Simulation summary

UVI$_{6}$ (No. 12) was studied in hybrid DFT (HSE06), where its computed direct band gap equals 2.42 eV.
MoSeS (P-3m1) was studied in GW (G0W0 from r2SCAN), where its computed direct band gap equals 1.87 eV, its quasiparticle weight at the valence band maximum equals 0.74, its QP weight at the CBM equals 0.76, its computed E$_{g}$ (with SOC) equals 1.18 eV and its computed minimum direct band gap with spin-orbit coupling equals 1.82 eV. Experimentally, MoSeS (Janus 1H monolayer, P3m1) has an optical gap of 1.75 eV (monolayer, 77 K, photoluminescence).
Within r2SCAN+U, KMnPuBr$_{6}$ (No. 163) is found to have a computed direct band gap of 1.98 eV and a computed E$_{g}$ (with SOC) of 1.83 eV.
Within hybrid DFT (HSE06), Eu$_{2}$Zn$_{2}$O$_{2}$SeS (No. 156) is found to have a computed direct band gap of 1.14 eV.
Na$_{2}$CeSbSe$_{4}$ (No. 10) was studied in hybrid DFT (HSE06), where its computed direct band gap equals 1.97 eV.
Within hybrid DFT (HSE06), Sr$_{2}$EuMoO$_{6}$ (No. 12) is found to have a computed direct band gap of 0.29 eV.
Within hybrid DFT (HSE06), Bi(HSeO$_{3}$)(SeO$_{3}$) (No. 36) is found to have a computed direct band gap of 5.22 eV, a computed E$_{g}$ (with SOC) of 4.49 eV and a computed minimum direct band gap with spin-orbit coupling of 4.65 eV.
Within hybrid DFT (HSE06), K$_{3}$Pm$_{3}$NpS$_{8}$ (No. 166) (remark: 4f levels left out) is found to have a computed direct band gap of 3.05 eV.
uranyl divanadate (No. 14) was studied in hybrid DFT (HSE06), where its computed direct band gap equals 4.27 eV, its computed E$_{g}$ (with SOC) equals 3.94 eV and its computed minimum direct band gap with spin-orbit coupling equals 3.99 eV.
Sr$_{6}$Bi$_{2}$O$_{11}$ (No. 1) was studied in hybrid DFT (HSE06), where its computed direct band gap equals 3.22 eV, its computed E$_{g}$ (with SOC) equals 3.11 eV and its computed minimum direct band gap with spin-orbit coupling equals 3.25 eV.
Ag$_{2}$RhF$_{8}$ (No. 12) was studied in hybrid DFT (HSE06), where its computed direct band gap equals 1.80 eV.
Within hybrid DFT (HSE06), Rb$_{2}$RuBr$_{6}$ (No. 225) is found to have a computed direct band gap of 1.62 eV.
Ba$_{3}$PN (No. 194) was studied in r2SCAN+rVV10, where its computed direct band gap equals 1.06 eV.
PaGeMoO$_{6}$ (No. 163) was studied in hybrid DFT (HSE06), where its computed direct band gap equals 3.11 eV.
zabuyelite (lithium carbonate) was studied in hybrid DFT (HSE06), where its computed direct band gap equals 7.34 eV and its computed E$_{g}$ (with SOC) equals 7.20 eV. As measured, it has an optical gap of 7.5 eV (roughly, between 7.1 and 7.6 eV by the onset's assumed shape, at 295 K, by reflection electron energy loss spectroscopy).
ScAuGe (No. 216) was studied in hybrid DFT (HSE06), where its computed direct band gap equals 1.26 eV, its computed E$_{g}$ (with SOC) equals 0.34 eV and its computed minimum direct band gap with spin-orbit coupling equals 1.06 eV.
C14H15NO5 (P1) was studied in hybrid DFT (HSE06), where its computed direct band gap equals 3.67 eV and its computed E$_{g}$ (with SOC) equals 3.67 eV.
Ag$_{2}$AlBS$_{4}$ (No. 82) was studied in GW (G0W0 from r2SCAN), where its computed direct band gap equals 3.55 eV, its quasiparticle weight at the valence band maximum equals 0.78, its QP weight at the CBM equals 0.81, its computed E$_{g}$ (with SOC) equals 3.37 eV and its computed minimum direct band gap with spin-orbit coupling equals 3.54 eV.
Within DFT (r2SCAN), Sr$_{2}$MgNpS$_{5}$ (No. 36) is found to have a computed direct band gap of 1.45 eV and a computed E$_{g}$ (with SOC) of 1.14 eV.
Within DFT (r2SCAN), SrY2RhO6 (P21/c) is found to have a computed direct band gap of 0.38 eV.
Li$_{6}$Mn$_{5}$O$_{10}$ (No. 8) was studied in hybrid DFT (HSE06), where its computed direct band gap equals 2.31 eV.
Bi$_{2}$Se$_{4}$Cl$_{7}$ (No. 2) was studied in r2SCAN+rVV10, where its computed direct band gap equals 1.16 eV and its computed E$_{g}$ (with SOC) equals 1.11 eV.
Within hybrid DFT (HSE06), thulium oxyorthosilicate (No. 14) (remark: 4f levels left out) is found to have a computed direct band gap of 6.79 eV.
tin diselenide (No. 122) was studied in hybrid DFT (HSE06), where its computed direct band gap equals 2.00 eV, its computed E$_{g}$ (with SOC) equals 1.90 eV and its computed minimum direct band gap with spin-orbit coupling equals 1.90 eV. When SnSe2 (CdI2 type (C6), P-3m1) is measured, the smallest direct gap is 1.62 eV (direct transition, optical absorption). When SnSe2 (phase not stated) is measured, the band gap is 1.0 eV (single crystal, indirect).
Within hybrid DFT (HSE06), K2LiUBr6 (Fm-3m) is found to have a computed direct band gap of 2.65 eV.
Tl$_{2}$CdCl$_{4}$ (No. 55) was studied in hybrid DFT (HSE06), where its computed direct band gap equals 3.72 eV, its computed E$_{g}$ (with SOC) equals 3.54 eV and its computed minimum direct band gap with spin-orbit coupling equals 3.54 eV.
Rb3Ca2PbBr9 (P-3m1) was studied in hybrid DFT (HSE06), where its computed direct band gap equals 4.99 eV, its computed E$_{g}$ (with SOC) equals 4.07 eV and its computed minimum direct band gap with spin-orbit coupling equals 4.21 eV.
Within hybrid DFT (HSE06), NaPrS$_{2}$ (No. 166) (remark: 4f levels left out) is found to have a computed direct band gap of 3.66 eV.
Within r2SCAN+rVV10, Cs$_{2}$TlGe$_{2}$I$_{7}$ (No. 12) is found to have a computed direct band gap of 1.02 eV and a computed E$_{g}$ (with SOC) of 0.91 eV.
Within r2SCAN+rVV10, KTlMgBr$_{6}$ (No. 163) is found to have a computed direct band gap of 2.11 eV and a computed E$_{g}$ (with SOC) of 1.99 eV.
Cs2HBO2 (Cmc21) was studied in hybrid DFT (HSE06), where its computed direct band gap equals 5.26 eV and its computed E$_{g}$ (with SOC) equals 5.17 eV.
Ag$_{2}$CuFeF$_{7}$ (No. 15) was studied in hybrid DFT (HSE06), where its computed direct band gap equals 3.11 eV.